[GGA-PBEsol] AsTe (space group #194), NiAs-type input structure: atomic volume = 25.0 Å³ per atom
[GGA-PBEsol] intermetallic LaRh3Ga2 (space group #191), ε_biax = -1% in the (0001) plane (remark: doubtful): E_strained − E_unstrained = 2.366 meV per atom
[GGA-PBE] PdCoB (palladium cobalt boride) (space group #69): electronic DOS in a window of about ±0.2 eV centered on the Fermi energy = 0.885 states/eV per atom, spin polarisation near the Fermi level = -49.05 %, maximum local spin moment = 1.103 Bohr magnetons
[SCAN] K4PbP2 (potassium lead phosphide) (space group #166): electronic DOS in a window of about ±0.2 eV centered on the Fermi energy = 0.934 states/eV per atom
[PBE+D3(BJ)] HfSeTe (space group #12), ordered Cm structure with 58% unlike-atom pairs: calculated band gap = 0.00 eV
[r2SCAN meta-GGA] PtPd2NiSi4 (platinum palladium nickel silicide) (space group #99), ε_biax = -3.6% in the (001) plane (remark: doubtful: the k-mesh, or the interpolation on it, may be too coarse): electronic DOS in a window of about ±0.2 eV centered on the Fermi energy = 0.266 states/eV per atom
[GFN1-xTB (tight binding)] ordered W0.5Mo0.5S2 (space group #187), shear strain of +3.6% between the [1-100] and [0001] directions (remark: doubtful: it relaxed to a cell whose proportions differ from the given one's by over 8%): average electron effective mass = 0.85 m_e
[PET-OMat-S (machine-learned potential)] GeHf5N8 (space group #82), ε_biax = -2.25% in the (001) plane: E_strained − E_unstrained = 5.016 meV per atom, ⟨σ∥⟩ (tension positive) = -1.778 GPa
[GGA-PBEsol] Al5PAs4 (space group I-4), -4.5% biaxial strain in the (001) plane, other dimensions held: frequency of the lowest Γ-point optical mode (negative values denote imaginary frequencies) = 100.5 1/cm
[DFT-LDA] intermetallic GaAl2 (space group #164), ε_biax = +1.2% in the (0001) plane: atomic volume = 16.1 Å³ per atom
[r2SCAN meta-GGA] CaCo2O4 (calcium cobalt oxide) (space group #63): ΔEf = -1.82 eV per atom
[GFN1-xTB (tight binding)] Al2PAs (space group R3m), -1.2% biaxial strain in the (0001) plane: E_strained − E_unstrained = 2.930 meV per atom, ⟨σ∥⟩ (tension positive) = -1.857 GPa
[PET-OMat-S (machine-learned potential)] ThSn (space group Pm-3m): atomic volume = 29.2 Å³ per atom
[revTPSS] CaCuP (space group P63/mmc), +3% uniaxial strain along [0001]: electronic DOS in a window of about ±0.2 eV centered on the Fermi energy = 0.196 states/eV per atom
[GGA-PBEsol] ordered AlAs0.875Sb0.125 (space group #6), ε_biax = +1% in the (001) plane (remark: doubtful): average high-frequency dielectric constant = 10.01, mean long-wavelength refractive index = 3.164
[GGA-PBEsol] Mg4AsBr5 (space group #189), in the unit cell of Mg4AsCl5: calculated minimum direct energy gap = 2.637 eV
[DFT-LDA] ordered In0.5Ga0.5Sb (space group #156), -1.2% strain applied along the [11-20] axis: calculated band gap = 0.00 eV; vs experiment: unstrained In0.5Ga0.5Sb (alloy, F-43m): band gap 0.34 eV
[SevenNet-l3i5 (machine-learned potential)] Fe3AlO6 (space group R3), +1.6% uniaxial strain along [0001]: E_strained − E_unstrained = 1.905 meV per atom, tension-positive uniaxial stress = 3.806 GPa
[GGA-PBE] ordered Hf0.5Ti0.5Si2 (space group #38), -3.6% equibiaxial strain in (010), other strain components zero (remark: doubtful): E_strained − E_unstrained = 41.68 meV per atom
[r²SCAN+D3(BJ)] ordered Ge0.5Si0.5PCl (space group #25): atomic volume = 23.6 Å³ per atom
[r2SCAN meta-GGA] Na2Ti2Sb2O (space group #139): calculated band gap = 0.00 eV
[optB88-vdW] W4Hf3Si5 (space group Cm): atomic volume = 16.8 Å³ per atom
[MACE-MPA-0 (machine-learned potential)] CuSnO2 (copper tin oxide) (space group #99) (remark: doubtful: it includes the strain energy of another functional's geometry): ΔEf = -0.95 eV per atom
[rev-vdW-DF2] TiTaC2 (titanium tantalum carbide) (space group #59), shear strain of +4.5% between the [001] and [100] directions: electronic DOS in a window of about ±0.2 eV centered on the Fermi energy = 0.308 states/eV per atom, E_strained − E_unstrained = 17.23 meV per atom, shear stress = 11.49 GPa
[GGA-PBEsol] ScInN2 (space group C2/m), +3% biaxial strain in the (001) plane: average electron effective mass = 0.15 m_e
[PET-OMat-S (machine-learned potential)] ordered Sr0.5Ca0.5 (space group #51): ΔEf = 0.02 eV per atom
[DFT-LDA] ZnCl2 (zinc chloride) (space group #166): atomic volume = 19.8 Å³ per atom; vs experiment: ZnCl2 (P21/c): volume 25.33 Å³/atom (diffraction)
[PET-OMat-S (machine-learned potential)] Mg3MnO4 (magnesium manganese oxide) (space group #12), +0.75% strain applied along the [001] axis: E_strained − E_unstrained = 0.451 meV per atom, tension-positive uniaxial stress = 1.860 GPa
[HSE06@PBE] CaMg2Sb2 (calcium magnesium antimonide) (space group #164), ε_biax = -0.75% in the (0001) plane: calculated band gap = 1.42 eV
[PW91] PbMgSeTe (space group P3m1): calculated band gap = 0.83 eV
[GGA-PBEsol] ordered Cd0.5Zn0.5S (space group #115) (remark: without LO-TO splitting): maximum zone-center phonon frequency (no LO-TO splitting) = 307 1/cm
[HSE06@PBE] GaAl2BAs4 (space group Cm), +0.8% uniaxial strain along [100]: calculated minimum direct energy gap = 0.929 eV